{"compound": "Mn2Fe2Ni3", "space_group": "R3m", "method": "DFT (r2SCAN)", "a-axis length [Å]": 2.606, "cell length c [Å]": 42.86}
{"compound": "tetragonal Ba₂Pt₃AgSn₄", "space_group": "P4̄m2", "method": "DFT (r2SCAN)", "a-axis length [Å]": 4.775, "cell length c [Å]": 10.82}
{"compound": "Ag3Al", "space_group": "C2/m", "system": "Pb substituting for Al, 1 in 8", "method": "DFT (r2SCAN)", "a-axis length [Å]": 5.815, "unit cell dimension b [Å]": 5.818, "cell length c [Å]": 8.571, "average nearest-neighbor distance at the 12-coordinate dopant site [Å]": 2.986, "change in average atomic volume [%]": 2.556}
{"compound": "tetragonal Ag₂CuSbTe₄", "space_group": "I4̄2m", "system": "Zn-for-Cu substitution, 1 in every 5 substituted", "method": "DFT (r2SCAN)", "a-axis length [Å]": 6.261, "cell length c [Å]": 12.91, "average nearest-neighbor distance at the 4-coordinate dopant site [Å]": 2.668, "change in average atomic volume [%]": 0.967}
{"compound": "Pb6S2Se3Te", "space_group": "Pm", "system": "Ag substituting for Pb (site 5 of 6), 1 in 12", "method": "DFT (r2SCAN)", "a-axis length [Å]": 7.415, "unit cell dimension b [Å]": 4.334, "cell length c [Å]": 10.68, "average nearest-neighbor distance at the 6-coordinate dopant site [Å]": 2.983, "change in average atomic volume [%]": -2.465}
{"compound": "orthorhombic Ru₃Co₂NiCu₂", "space_group": "C222", "system": "Pt-for-Co substitution (site 2 of 2), 1 in every 8 substituted", "method": "DFT (r2SCAN)", "a-axis length [Å]": 5.206, "unit cell dimension b [Å]": 7.304, "cell length c [Å]": 5.194, "average nearest-neighbor distance at the 12-coordinate dopant site [Å]": 2.644, "change in average atomic volume [%]": 1.247}
{"compound": "hexagonal Cd₃SSeTe", "space_group": "P6₃mc", "system": "P-for-S substitution, 1 in every 6 substituted", "method": "DFT (r2SCAN)", "a-axis length [Å]": 4.348, "cell length c [Å]": 21.72, "average nearest-neighbor distance at the 4-coordinate dopant site [Å]": 2.510, "change in average atomic volume [%]": -0.185}
{"compound": "Sc2C", "space_group": "P-3m1", "system": "Lu substituting for Sc, 1 in 18", "method": "DFT (r2SCAN)", "a-axis length [Å]": 3.331, "cell length c [Å]": 5.679, "average nearest-neighbor distance at the 3-coordinate dopant site [Å]": 2.367, "change in average atomic volume [%]": 0.840}
{"compound": "rhombohedral TlAsF₆", "space_group": "R3̄", "method": "hybrid DFT (HSE06)", "a-axis length [Å]": 7.668, "cell length c [Å]": 7.771, "crystallographic density D_x [g/cm³]": 4.951, "average nearest-neighbor distance [Å]": 1.907, "min. internuclear distance [Å]": 1.743, "experiment": "a = 7.508, c = 7.674 Å (single crystal, 200 K, single-crystal X-ray diffraction)"}
{"compound": "trigonal HgPo", "space_group": "P3₁21", "method": "DFT (r2SCAN)", "a-axis length [Å]": 4.768, "cell length c [Å]": 10.60}
{"compound": "hexagonal WRh₃", "space_group": "P6₃/mmc", "system": "Ga-for-W substitution, x_Ga = 8.33%", "method": "DFT (r2SCAN)", "a-axis length [Å]": 5.457, "cell length c [Å]": 4.348, "average nearest-neighbor distance at the 12-coordinate dopant site [Å]": 2.730, "change in average atomic volume [%]": -0.135}
{"compound": "rhombohedral BiAsSe₃", "space_group": "R3m", "method": "r2SCAN+rVV10", "a-axis length [Å]": 3.954, "cell length c [Å]": 28.68, "crystallographic density D_x [g/cm³]": 6.682, "average nearest-neighbor distance [Å]": 2.762, "average spacing between neighboring layers [Å]": 9.561}
{"compound": "CdI2-type SiS2", "space_group": "P-3m1", "system": "Fe substituting for Si, 1 in 9", "method": "r2SCAN+D3(BJ)", "a-axis length [Å]": 3.277, "cell length c [Å]": 5.815, "average nearest-neighbor distance at the 6-coordinate dopant site [Å]": 2.293, "change in average atomic volume [%]": -0.436}
{"compound": "tetragonal Sc₅CSe₄", "space_group": "I4/m", "system": "I-for-Se substitution, 1 in every 12 substituted", "method": "DFT (r2SCAN)", "a-axis length [Å]": 8.535, "cell length c [Å]": 5.337, "average nearest-neighbor distance at the 6-coordinate dopant site [Å]": 2.939, "change in average atomic volume [%]": 2.149}
{"compound": "trigonal ZrTaSeTe₃", "space_group": "P3m1", "method": "r2SCAN+D3(BJ)", "a-axis length [Å]": 3.786, "cell length c [Å]": 13.32}
{"compound": "tetragonal TaCuGa₂", "space_group": "P4/mmm", "system": "Hf-for-Ta substitution, 1 in every 8 substituted", "method": "DFT (r2SCAN)", "a-axis length [Å]": 3.930, "cell length c [Å]": 3.799, "average nearest-neighbor distance at the 12-coordinate dopant site [Å]": 2.768, "change in average atomic volume [%]": 0.796}
{"compound": "tetragonal Hf₂MnFeIr₂Al₂", "space_group": "P4̄m2", "method": "DFT (PBEsol)", "a-axis length [Å]": 4.342, "cell length c [Å]": 6.128}
{"compound": "orthorhombic LaTaO₄", "system": "Te-for-Ta substitution, x_Te = 25%", "method": "hybrid DFT (HSE06)", "a-axis length [Å]": 3.926, "unit cell dimension b [Å]": 14.63, "cell length c [Å]": 5.686, "average nearest-neighbor distance at the 6-coordinate dopant site [Å]": 2.042, "change in average atomic volume [%]": -0.633}
{"compound": "tetragonal Pt₆PdAl", "space_group": "P4/mmm", "system": "Co-for-Pd substitution, 1 in every 4 substituted", "method": "DFT (r2SCAN)", "a-axis length [Å]": 3.906, "cell length c [Å]": 7.795, "average nearest-neighbor distance at the 12-coordinate dopant site [Å]": 2.753, "change in average atomic volume [%]": -0.490}
{"compound": "orthorhombic K₂ZnO₂", "space_group": "Ibam", "system": "Ba-for-K substitution, 1 in every 12 substituted", "method": "DFT (r2SCAN)", "a-axis length [Å]": 6.093, "unit cell dimension b [Å]": 10.42, "cell length c [Å]": 5.442, "average nearest-neighbor distance at the 10-coordinate dopant site [Å]": 3.011, "change in average atomic volume [%]": 3.520}
{"compound": "monoclinic SnGeIn₄Te₈", "space_group": "C2/m", "method": "r2SCAN+rVV10", "a-axis length [Å]": 27.37, "unit cell dimension b [Å]": 4.285, "cell length c [Å]": 7.387, "crystallographic density D_x [g/cm³]": 6.434, "average nearest-neighbor distance [Å]": 2.920, "lattice parameter β (conventional cell) [degrees]": 95.17}
{"compound": "orthorhombic SrHfO₃", "space_group": "Cmcm", "system": "Rb-for-Sr substitution (4-fold site), 1 in every 8 substituted", "method": "DFT (r2SCAN)", "a-axis length [Å]": 8.170, "unit cell dimension b [Å]": 8.259, "cell length c [Å]": 8.191, "average nearest-neighbor distance at the 4-coordinate dopant site [Å]": 2.889, "change in average atomic volume [%]": 1.002}
{"compound": "Mn2Fe3Al3", "space_group": "Immm", "method": "DFT (PBEsol)", "a-axis length [Å]": 2.800, "unit cell dimension b [Å]": 3.946, "cell length c [Å]": 16.08, "crystallographic density D_x [g/cm³]": 6.699, "average nearest-neighbor distance [Å]": 2.363, "min. internuclear distance [Å]": 2.312}
{"compound": "TiSe₂", "system": "As-for-Se substitution in a sheet, 1 in every 24 substituted", "method": "DFT (r2SCAN)", "a-axis length [Å]": 3.550, "height difference Δz between the highest and lowest atoms [Å]": 3.083, "average nearest-neighbor distance at the 3-coordinate dopant site [Å]": 2.523, "per-atom area change ΔA/A_0 [%]": -0.254}